DFT results

SnSiC4P8 (P-43m, cubic)
functional: PBEsol
volume per atom: 59.6 A^3/atom

WY6O12 (R-3, rhombohedral)
functional: PBEsol
calculated bandgap energy: 3.03 eV

β-MoB2 (R-3m)
functional: PET-OMat-S (machine-learned potential)
ΔE_f: -0.44 eV per atom
experiment: MoB2 (phase not stated): formation enthalpy = -23 kcal/mol (298 K)

Nb2HfSi2C5 (R3m, rhombohedral)
functional: r2SCAN
volume per atom: 13.0 A^3/atom

Zr2S3 (C2/m, monoclinic)
functional: GFN1-xTB (tight binding)
volume per atom: 21.9 A^3/atom

AlIn4P4Sb (Imm2, orthorhombic)
functional: r2SCAN
remark: doubtful
harmonic mean of the directional hole effective masses: 0.186 mₑ

ScHI2 (R3m), +1.5% shear strain between [1-100] and [0001]
functional: HSE06+BSE
lowest direct exciton binding energy: 0.423 eV
lowest optically allowed excitonic transition energy: 2.869 eV
real part of the complex refractive index at 589 nm with excitonic effects: 2.925

GaIn4N4As (I-4m2, tetragonal)
functional: PBEsol
volumetric mass density: 6.593 g/cm³
⟨d_NN⟩: 2.163 Å
unit cell dimension a: 3.572 Å
unit-cell parameter c: 26.05 Å
⟨d_NN⟩ (N site, 4-fold coordination): 2.133 Å

PtAg2Sn4 (C2/m)
functional: PBEsol
Debye temperature from elastic constants: 207.7 K

Fe2SmBaO5 (P4/mmm, tetragonal)
functional: PBEsol
ΔE_f: -2.21 eV per atom

SnPbTe2 (P-1, triclinic), C2/m configuration
functional: HSE06
remark: doubtful: it includes the strain energy of another functional's geometry
energy relative to the ordered Amm2 structure: 0.863 meV/atom

W2La2C3 (C2/m, monoclinic)
functional: LDA
remark: doubtful: it includes the strain energy of another functional's geometry
ΔE_f: -0.14 eV per atom

Cd2FeSeTe2 (C2/m, monoclinic), same cell size and shape as FeGe2SeTe2
functional: PBEsol
remark: doubtful: the cell's symmetry or starting geometry may have kept it from a lower structure
total magnetic moment per atom: 0.00 μ_B/atom

PdNi3GeSi3 (R3), +2% uniaxial strain along [11-20], other dimensions held
functional: r2SCAN
⟨d_NN⟩: 2.390 Å
distance from palladium to the closest atom in its first coordination shell: 2.491 Å
largest Pd–ligand distance in the first coordination shell: 2.924 Å

Heusler GaMnCo2, biaxially strained by +2.4% in the (001) plane
functional: PBEsol
volumetric mass density: 8.829 g/cm³
⟨d_NN⟩: 2.457 Å
distance from manganese to the closest atom in its first coordination shell: 2.457 Å
largest Mn–ligand distance in the first coordination shell: 2.457 Å
out-of-plane strain ε_⊥ for the (001) orientation: -2.823 %

antiperovskite Li3SeH
functional: HSE06
calculated bandgap energy: 4.52 eV

CoMoWTi (Imm2, orthorhombic)
functional: r2SCAN
mean density of states in a window of roughly ±0.2 eV centred on E_F: 0.716 states/eV per atom
mean carrier speed at the Fermi energy: 4.168 10⁵ m/s
spin polarisation of the electronic states near the Fermi level: 22.02 %
largest local magnetic moment (spin contribution): 1.513 Bohr magnetons

Ni3IrSi2 (P-6m2, hexagonal)
functional: PET-OMat-S (machine-learned potential)
volume per atom: 12.0 A^3/atom

MgVO3 (Cmcm), -3% biaxial strain in the (010) plane
functional: r2SCAN
volume per atom: 13.4 A^3/atom
experiment: unstrained MgVO3 (Cmmm): volume = 13.88 Å³/atom (diffraction)

ScNb4Fe5 (P4/mmm)
functional: vdW-DF2
mean density of states in a window of roughly ±0.2 eV centred on E_F: 0.853 states/eV per atom
spin polarisation of the electronic states near the Fermi level: 59.34 %
largest local magnetic moment (spin contribution): 1.095 Bohr magnetons

Co2TiSi6 (P-3m1, trigonal), biaxially strained by -3% in the (11-20) plane
functional: HSE06
calculated bandgap energy: 0.00 eV

CuPt9Cr2 (I4/mmm, tetragonal), I4/mmm ordering, 56% unlike pairs
functional: PBEsol
volumetric mass density: 18.66 g/cm³
⟨d_NN⟩: 2.710 Å
unit cell dimension a: 5.451 Å
unit-cell parameter c: 23.04 Å

YTe (P6_3/mmc, hexagonal)
functional: PET-OMAD-S (machine-learned potential)
volume per atom: 28.0 A^3/atom
experiment: YTe (Fm-3m): volume = 28.57 Å³/atom (diffraction)

BaKP (F-43m, cubic)
functional: HSE06
volume per atom: 37.1 A^3/atom